First-principles data

Li2PtBr6 in P-31m, isolated sheet, 1 layer by r2SCAN+D3(BJ) => E_f -1.14 eV/atom
In2AlGa5As6Sb2 in Pm, close pair by SevenNet-l3i5 (machine-learned potential) => defect pairing energy (negative when pairing is favourable) 0.000 eV
TiSn4Se10 in C2/m, isolated sheet, 1 layer by rVV10 => E_f -0.32 eV/atom
CaLaPd4Ge2 in P-6m2, aluminum-for-germanium substitution (AlGe), 1 in 8 by r²SCAN => a-axis length 4.368 Å, cell length c 9.752 Å, doped-site bond distance d_avg, averaged over the 6 nearest neighbours 2.583 Å, relative change in volume per atom 0.125 %
Pd5Ni2 in I4/mmm, (100) surface, 6.7 Å film by MEAM (force field) => γ_surf 1.74 J m⁻²
V8Cr in I4/mmm by HSE03 => density of states within about 0.2 eV of the Fermi energy 1.310 states/eV per atom
Ba2YB2O6Cl in P21/m by WC => calculated maximum gap around the Fermi energy 4.221 eV, calculated HOMO-LUMO energy gap ΔEHL 4.221 eV
Ba3LaO4 (100) surface in I4/mmm, 10.7 Å film by HSE06 (remark: doubtful: it includes the strain energy of another functional's geometry) => γ_surf 0.28 J m⁻²
Ag3CuAl3 (110) surface in I4mm, 4.2 Å film by HSE06 (remark: doubtful: it includes the strain energy of another functional's geometry) => γ_surf 0.90 J m⁻²
Mg3ZnSe4 in P-43m by DD-r2SCANH => calculated maximum gap around the Fermi energy 4.007 eV, calculated HOMO-LUMO energy gap ΔEHL 4.007 eV
Sr2PdCuAs4 (110) surface in Amm2, 7.9 Å film by HSE06 => density of states within about 0.2 eV of the Fermi energy 0.342 states/eV per atom
AgBi2Se3Cl in P21/m, (010) surface, 4.1 Å film by r²SCAN => VBM depth below vacuum 5.58 eV
HfZrCoNi (110) surface in Amm2, 3.8 Å film by vdW-DF2 => density of states within about 0.2 eV of the Fermi energy 1.024 states/eV per atom
Sn4S3Se2Te3 in Cm, iron-for-tin substitution (FeSn) (next to 3 S, 2 Se and 1 Te), 1 in 8 by HISS => net spin magnetic moment per cell 0.595 μB, largest atomic spin magnetic moment 1.508 μB
Sr5PbTe6 in P-31m by N12 => E_f -1.28 eV/atom
CaGe3 in I4/mmm, (100) surface, 7.6 Å film by HSE06 => calculated band gap Eg 0.00 eV; vs experiment: bulk CaGe3 (I4/mmm): band gap = 0 eV (a metal, no gap)
Sr2Pt6BSb in R-3m, phosphorus-for-boron substitution (PB), 1 in 4 by r²SCAN => substitution energy E_sub 0.14 eV
SrHfO3 in Cmcm, silver-for-strontium substitution (AgSr) (4-fold site), 1 in 8 by optB88-vdW => net spin magnetic moment per cell 1 μB, largest atomic spin magnetic moment 0.329 μB
MgCdZn8Te10 in P1, neutral vacancy on the tellurium sublattice (VTe) (site 6 of 10), 40-atom cell, from the pure elements by MACE-MPA-0+D3(BJ) (machine-learned potential) => defect formation energy 3.33 eV
La4Y3ScO12 in P-1 by HSE06 => calculated band gap Eg 6.14 eV
Pt3Al in Pm-3m by r2SCAN+SOC => density of states within about 0.4 eV of the Fermi energy 0.567 states/eV per atom
Au6Cu2Ga in C2/m by LDA => density of states within about 0.4 eV of the Fermi energy 0.288 states/eV per atom
TiTaNi2Si4 in Pmm2 by HSE12 => density of states within about 0.4 eV of the Fermi energy 0.400 states/eV per atom, highest zone-center phonon frequency of the computed cell 408.7 cm^-1
BaAgAlGa2 in C2 by r²SCAN => cell volume per atom 22.9 A^3/atom